Computed values

When RbSbF6 (space group R-3) is calculated with r2SCAN+rVV10, the average volume per atom is 15.3 Å3/atom. When Pb$_{3}$Tl$_{4}$Hg$_{3}$ (space group P6$_{3}$mc) is calculated with r2SCAN, the average volume per atom is 29.8 Å3/atom. When AlNi$_{2}$Si (space group Fm$\bar{3}$m) is calculated with r2SCAN, the average volume per atom is 11.2 Å3/atom. When InRhCa (space group Pnma) is calculated with r2SCAN, the average volume per atom is 21.8 Å3/atom. We ran r2SCAN on NiTi$_{3}$H$_{4}$ (space group P4/mmm) and found that its average volume per atom is 8.7 Å3/atom. Measurements on NiAs2 (Pnnm) find a volume of 16.29 Å³/atom (diffraction). We ran PBEsol on marcasite-type nickel diarsenide and found that its average volume per atom is 15.9 Å3/atom. We ran r2SCAN on SrPbC$_{2}$O$_{6}$ (space group Cm) and found that its average volume per atom is 13.0 Å3/atom. We ran r2SCAN on SrSiH (space group Cmcm) and found that its average volume per atom is 20.0 Å3/atom. We ran r2SCAN+rVV10 on Pb$_{4}$SeBr$_{6}$ (space group Imm2) and found that its average volume per atom is 30.6 Å3/atom. When Nb$_{2}$LiO$_{5}$ (space group Cmcm) is calculated with r2SCAN, the average volume per atom is 12.5 Å3/atom. We ran r2SCAN+rVV10 on BiF$_{4}$ (space group Cmcm) and found that its average volume per atom is 14.4 Å3/atom. As measured, Bi (R-3m) has a volume of 35.39 Å³/atom (diffraction). We ran r2SCAN on Bi (elemental bismuth) (space group Fm$\bar{3}$m) and found that its average volume per atom is 31.3 Å3/atom. When CuLiF$_{4}$ (space group Cmmm) is calculated with r2SCAN, the average volume per atom is 10.3 Å3/atom. When half-Heusler MgLiP (space group F$\bar{4}$3m) is calculated with r2SCAN+rVV10, the average volume per atom is 17.8 Å3/atom. When Th2Au2Zn (space group P4/mbm) is calculated with r2SCAN, the average volume per atom is 24.7 Å3/atom. We ran r2SCAN on Al$_{7}$Li (space group Fm$\bar{3}$m) and found that its average volume per atom is 16.0 Å3/atom. When rocksalt-derived NbMg$_{2}$N$_{3}$ (space group C2/m) is calculated with r2SCAN, the average volume per atom is 10.4 Å3/atom. When Cu2ZnSiTe4 (space group I-4) is calculated with r2SCAN, the average volume per atom is 26.6 Å3/atom. When ThGeTe$_{4}$ (space group Cmc2$_{1}$) is calculated with HSE06+D3, the average volume per atom is 30.8 Å3/atom. When GeICl (space group Pnma) is calculated with r2SCAN, the average volume per atom is 32.3 Å3/atom. When CaCdB8O14 (space group Pm) is calculated with r2SCAN, the average volume per atom is 8.1 Å3/atom. We ran r2SCAN on HgBaPF (space group P4/nmm) and found that its average volume per atom is 22.5 Å3/atom. Experiment gives RbH (Fm-3m) a volume of 27.50 Å³/atom (diffraction). When RbH (rubidium hydride) (space group P6$_{3}$/mmc) is calculated with HSE06, the average volume per atom is 26.9 Å3/atom. When GaOF (space group Pmn2$_{1}$) is calculated with rev-vdW-DF2, the average volume per atom is 10.8 Å3/atom. Measurements on K2PdCl6 (Fm-3m) find a volume of 24.86 Å³/atom (diffraction). We ran HSE06 on K2PdCl6 (space group Fm-3m) and found that its average volume per atom is 26.8 Å3/atom. We ran r2SCAN on CuRbS$_{4}$ (space group C2/c) and found that its average volume per atom is 25.3 Å3/atom. We ran r2SCAN on TaAlPt$_{2}$O$_{8}$ (space group Imm2) and found that its average volume per atom is 10.6 Å3/atom. Experimentally, NiSrO2 (Cmcm) has a volume of 14.34 Å³/atom (diffraction). When NiSrO$_{2}$ (space group Fd$\bar{3}$m) is calculated with r2SCAN+U, the average volume per atom is 12.5 Å3/atom. We ran r2SCAN on ZnGa2P4 (space group C2221) and found that its average volume per atom is 20.5 Å3/atom. When Th2PaPt4 (space group P-1) is calculated with r2SCAN, the average volume per atom is 22.1 Å3/atom. We ran r2SCAN on NiY$_{2}$As$_{2}$ (space group P6$_{3}$/mmc) and found that its average volume per atom is 20.6 Å3/atom. We ran r2SCAN on Ga$_{2}$Ca$_{4}$As$_{2}$S$_{3}$ (space group P6$_{3}$/mmc) and found that its average volume per atom is 23.0 Å3/atom.